Simulation summary

At the HSEsol level, Na (space group Im-3m) shows a volume per atom of 37.1 Å³/atom. As measured, it has a volume of 37.71 Å³/atom (5 K, diffraction). According to vdW-DF2, Ba2YGaTe5 (space group Cmc2_1) has a volume per atom of 39.4 Å³/atom. As measured, Ba2YGaTe5 (Cmc21) has a volume of 34.73 Å³/atom (153 K, diffraction). According to revTPSS, SrO2 (space group I4/mmm) has a volume per atom of 14.0 Å³/atom. Experimentally, it has a volume of 13.76 Å³/atom (diffraction). At the LDA level, Sr2(VO)3(SeO3)5 (space group Pnma) shows a volume per atom of 13.3 Å³/atom. In the lab, it shows a volume of 14.57 Å³/atom (293 K, diffraction). According to revPBE+D3, HgCr2Se4 (space group Fd-3m) (remark: D3 may have made this false) has a volume per atom of 21.6 Å³/atom. At the r2SCAN+D3 level, delafossite CuCrO2 shows a volume per atom of 10.7 Å³/atom. When it is measured, the volume is 10.91 Å³/atom (diffraction). According to vdW-DF2, LiZnP (space group F-43m) has a volume per atom of 17.1 Å³/atom. As measured, LiZnP (F-43m) has a volume of 16.08 Å³/atom (diffraction). According to MS2, ZnSeO3 (space group Pbca) has a volume per atom of 13.5 Å³/atom. In the lab, it shows a volume of 13.40 Å³/atom (diffraction). At the PET-OMATPES (a learned potential that was trained on r2SCAN), at its own relaxed structure and not DFT's level, FeBr2 (space group P-3m1) shows a volume per atom of 26.3 Å³/atom. In the lab, FeBr2 (P-3m1) shows a volume of 25.63 Å³/atom (293 K, diffraction). At the HSE06 level, barite-type BaCrO4 shows a volume per atom of 15.6 Å³/atom. When it is measured, the volume is 15.38 Å³/atom (diffraction). At the PBEsol, at 300 K with vibrations, on the crystal relaxed again in that level, reedmergnerite (NaSi3BO8) shows a volume per atom of 11.6 Å³/atom. In the lab, it shows a volume of 11.30 Å³/atom (diffraction). At the r²SCAN level, perovskite GdScO3 shows a volume per atom of 12.5 Å³/atom. Measurements on GdScO3 (Pnma) find a volume of 12.47 Å³/atom (diffraction). At the LDA level, Hg3AsS4Cl (space group P6_3mc) shows a volume per atom of 22.6 Å³/atom. At the r2SCANh level, EuB6 (space group Pm-3m) shows a volume per atom of 10.3 Å³/atom. Experiment gives it a volume of 10.51 Å³/atom (diffraction). According to AM05, Zn2SiO4 (space group R-3) has a volume per atom of 12.5 Å³/atom. As measured, it has a volume of 12.46 Å³/atom (diffraction). According to B3LYP, monoclinic KClO3 (space group P2_1/m) has a volume per atom of 18.7 Å³/atom. Measurements on KClO3 (P21/m) find a volume of 17.05 Å³/atom (diffraction). According to r2SCANh, honeycomb Na2IrO3 has a volume per atom of 11.1 Å³/atom. According to LDA, LuAg2 (space group I4/mmm) has a volume per atom of 18.7 Å³/atom. According to PBE, Ta2AlC MAX phase (space group P6_3/mmc) has a volume per atom of 14.5 Å³/atom. At the HSE06 level, RbY(TeO3)2 (space group Pnma) shows a volume per atom of 18.9 Å³/atom. Measurements on RbY(TeO3)2 (Pnma) find a volume of 17.90 Å³/atom (298 K, diffraction). At the vdW-DF3-opt2 level, orthorhombic PtSi (space group Pnma) shows a volume per atom of 15.2 Å³/atom. In experiments on it, the volume is 14.79 Å³/atom (diffraction). At the r2SCANh level, CuAl2-type Fe2B shows a volume per atom of 9.2 Å³/atom. In the lab, Fe2B (I4/mcm) shows a volume of 9.24 Å³/atom (diffraction). At the r2SCAN0 level, B1 LaP shows a volume per atom of 28.0 Å³/atom. Experiment gives it a volume of 27.34 Å³/atom (diffraction). According to AM05, α-ThC2 (space group C2/c) has a volume per atom of 15.1 Å³/atom. As measured, it has a volume of 14.69 Å³/atom (diffraction). According to PBE+D3, L12 YPd3 (space group Pm-3m) has a volume per atom of 16.9 Å³/atom. In experiments on it, the volume is 16.83 Å³/atom (diffraction). At the RPBE level, TiS3 (space group P2_1/m) shows a volume per atom of 23.6 Å³/atom. Experimentally, it has a volume of 18.12 Å³/atom (293 K, diffraction). At the BLYP level, Heusler Ru2MnSi (space group Fm-3m) shows a volume per atom of 13.5 Å³/atom. At the MS2 level, orthorhombic perovskite NaMgF3 shows a volume per atom of 11.1 Å³/atom. Measurements on it find a volume of 11.16 Å³/atom (100 K, diffraction). At the PBEsol level, ThOSe (space group P4/nmm) shows a volume per atom of 18.6 Å³/atom. Experiment gives it a volume of 19.10 Å³/atom (diffraction). At the PBEsol, at 300 K with vibrations, on the crystal relaxed again in that level, Tb3Fe5O12 (space group Ia-3d) shows a volume per atom of 11.7 Å³/atom. In experiments on it, the volume is 12.02 Å³/atom (diffraction). According to PBE, ferruccite (NaBF4) has a volume per atom of 12.8 Å³/atom. Experiment gives it a volume of 12.11 Å³/atom (diffraction). At the BLYP level, CrB-type NbB shows a volume per atom of 11.8 Å³/atom. Experiment gives it a volume of 11.39 Å³/atom (diffraction).